DFT (PBE) gives CuInS2 in #156 a frequency of the lowest Γ-point optical mode (negative values denote imaginary frequencies) of 45.03 cm^-1.
SevenNet-l3i5 (machine-learned potential) gives YCu2Er in #225 (on the lattice of YCu2In) an arithmetic mean of the Voigt and Reuss shear moduli of 31.45 GPa, a Hill Young's modulus EH of 86.59 GPa, an elastic tensor component C11 of 156.7 GPa, an elastic tensor component C12 of 97.38 GPa, an elastic tensor component C44 of 32.68 GPa and a Poisson's ratio (Hill) of 0.377.
PW91 gives Sr2HfMnO6 in #123 (+2.4% biaxial strain in the (001) plane) (remark: not the ground state) a magnetic moment per atom of 0.3 μB/atom.
DFT (PBE) predicts that ReMoS3Se in #156 has an electronic density of states near the Fermi level (within about 0.2 eV) of 0.480 states/eV per atom, a spin polarization ratio near the Fermi energy of 22.97 % and a largest local magnetic moment (spin contribution) of 0.450 Bohr magnetons.
DFT (PBEsol) predicts that ordered In0.5Ga1.5O3 in #146 (+2% biaxial strain in the (0001) plane) has a CBM effective mass of 0.18 m0.
DFT (r2SCAN) predicts that Fe3CoB4 in Pm (-1% uniaxial strain along [001]) has an electronic density of states near the Fermi level (within about 0.2 eV) of 0.584 states/eV per atom, a spin polarization ratio near the Fermi energy of -27.58 %, a largest local magnetic moment (spin contribution) of 2.062 Bohr magnetons, an E(ε) − E(0) of 0.791 meV per atom and a σ (uniaxial, tension positive) of -3.050 GPa.
EAM (force field) gives Fe7Pt8Pd in #65 a V/N of 13 Å3/atom.
DFT-LDA gives 2H-WSe2 in #194 (at 3 GPa) a calculated minimum direct band gap of 1.617 eV. In the lab, WSe2 (P63/mmc) at ambient pressure shows a smallest direct gap of 1.62 eV (spectroscopic ellipsometry).
DFT (PBE) predicts that tetragonal PbTiO3 in P4mm (+2.4% uniaxial strain along [001]) has an E(ε) − E(0) of 0.777 meV per atom and a σ (uniaxial, tension positive) of 0.740 GPa.
GW (G0W0@PBE) predicts that hexagonal delafossite YCuO2 has a calculated minimum direct band gap of 3.768 eV.
DFT (PBEsol) gives Ga2In2AsSb3 in Pm (-1% biaxial strain in the (100) plane) a V/N of 29 Å3/atom.
DFT (r2SCAN) gives YbGeP2 in #156 (at 1 GPa) (remark: 4f levels left out) a calculated bandgap energy of 0.0 eV.
DFT (PBEsol) predicts that zinc-blende CdTe (+1% biaxial strain in the (110) plane) has a frequency of the lowest Γ-point optical mode (negative values denote imaginary frequencies) of 138.3 cm^-1.
MS2 predicts that Ge2Ga2Te5 in #164 has an electronic density of states near the Fermi level (within about 0.2 eV) of 0.352 states/eV per atom.
PBE+D2 gives cubic SrTiO3 in #221 (+2% biaxial strain in the (111) plane) a frequency of the lowest Γ-point optical mode (negative values denote imaginary frequencies) of -174.4 cm^-1, a mean clamped-ion dielectric constant of 6.344 and a zero-frequency electronic refractive index (directional average) of 2.519. As measured, unstrained SrTiO3 (Pm-3m) has an electronic permittivity of 5.8 (powder, infrared reflectivity fit) and a refractive index of 2.41 (visible light).
DFT (r2SCAN) predicts that HfSe2 in I-42d (remark: doubtful) has a CBM effective mass of 1.12 m0.
DFT (PBEsol) predicts that Ti3VSi8 in C222 (+1% biaxial strain in the (001) plane) has a unit cell dimension a of 8.192 Å, a unit-cell edge length b of 8.530 Å, a unit cell dimension c of 4.694 Å, a crystallographic density Dx of 4.245 g/cm3, a mean nearest-neighbour distance of 2.511 Å and a shortest bond length from Ti to its first coordination sphere of 2.530 Å.
GFN1-xTB (tight binding) gives ordered Si0.5Ge0.5 in #166 (+0.75% biaxial strain in the (0001) plane) a V/N of 23 Å3/atom.
PET-OMAD-S (machine-learned potential) gives BiTaS2 in #166 an arithmetic mean of the Voigt and Reuss shear moduli of 34.64 GPa, a Hill Young's modulus EH of 92.68 GPa, an elastic tensor component C11 of 215.1 GPa, an elastic tensor component C12 of 77.03 GPa, an elastic tensor component C13 of 62.80 GPa and an elastic tensor component C33 of 96.87 GPa.
r2SCAN+rVV10 gives Re2Se4Cl5 in #1 (remark: doubtful) a CBM effective mass of 2.45 m0.
PBEsol+D3(BJ) gives H2SeO3 in #1 (at 4 GPa) a direction-averaged hole mass mh (harmonic mean) of 1.843 m0.
r2SCAN+rVV10 gives MnAsTe3 in #12 (on the lattice of MnPTe3) an electronic density of states near the Fermi level (within about 0.2 eV) of 0.322 states/eV per atom and a largest local magnetic moment (spin contribution) of 3.330 Bohr magnetons.
PBE+SOC gives an atomically thin sheet of PtZrTiS6 (+0.75% biaxial strain in its plane) a CBM effective mass of 1.00 m0.
DFT (PBE) gives rutile SnO2 in P42/mnm an elastic tensor component C33 of 383.6 GPa, an elastic tensor component C44 of 86.71 GPa, a Poisson's ratio (Hill) of 0.289, a longitudinal wave velocity of the polycrystalline aggregate of 6.594 km/s, a speed of sound (shear waves, polycrystal) of 3.592 km/s and a θD from the mean sound velocity of 514.2 K. Experiment gives SnO2 (P42/mnm) a C33 of 449.6 GPa (cassiterite (rutile structure), 298 K), a C44 of 103 GPa (single crystal, ultrasonic pulse superposition), a Poisson's ratio of 0.29 (single crystal, Voigt-Reuss-Hill average of ultrasonic elastic constants), a longitudinal speed of sound of 7.046 km/s (single crystal, Voigt-Reuss-Hill average of ultrasonic elastic constants), a transverse speed of sound of 3.75 km/s (polycrystal, ultrasonic) and a Debye temperature of 570 K.
DFT (PBEsol) gives Cu6ZnGe in #187 (+0.8% biaxial strain in the (0001) plane) a unit cell dimension a of 5.199 Å, a unit cell dimension c of 4.167 Å, a crystallographic density Dx of 8.841 g/cm3, a mean nearest-neighbour distance of 2.564 Å, a shortest bond length from Ge to its first coordination sphere of 2.578 Å and a first-shell Ge bond distance (max.) of 2.599 Å.
DFT (PBEsol) predicts that HfFeGe in #189 has an electronic density of states near the Fermi level (within about 0.2 eV) of 0.574 states/eV per atom.
DFT-LDA predicts that 1T-TiTe2 (+3% biaxial strain in the (0001) plane, other dimensions held) has a frequency of the lowest Γ-point optical mode (negative values denote imaginary frequencies) of 100.7 cm^-1.
DFT (PBEsol) predicts that TaWC2 in #123 (-0.75% biaxial strain in the (001) plane) has a frequency of the lowest Γ-point optical mode (negative values denote imaginary frequencies) of 118.5 cm^-1.
PET-OMat-S (machine-learned potential) gives TaWCo6 in #187 an elastic tensor component C44 of 108.7 GPa.
DFT (PBE) gives PrTl3 in Pm-3m (remark: not the ground state) a compression modulus of 41 GPa.
DFT (r2SCAN) gives RbTlV2O6 in Pm a magnetic moment per atom of 0.0 μB/atom.
PBE+D3(BJ) predicts that AuGaS2 in #187 has an electronic density of states near the Fermi level (within about 0.2 eV) of 0.282 states/eV per atom.